First-principles data

Crystal	Space group	System	Theory	Result	measured
Ni5Au2	C2/m	-3% biaxial strain in the (001) plane	EAM (force field)	E_strain 12.19 meV per atom; ⟨σ∥⟩ (tension positive) -5.479 GPa	-
Al2CoCu	P-6m2	-	PBE	mean density of states in a window of roughly ±0.2 eV centred on EF 0.547 states/eV per atom; average Fermi velocity 4.172 10⁵ m/s; spin polarization P close to the Fermi level -24.40 %; largest on-site spin moment 0.484 Bohr magnetons	-
O6Sr3VY	C2/c	-	PBE+U	formation energy per atom -3.2 eV per atom	-
BN	F-43m	at 4.5 GPa	PBE	total (electronic + ionic) dielectric constant 7	BN (F-43m) at ambient pressure: static permittivity 7.1 (300 K, infrared reflectivity)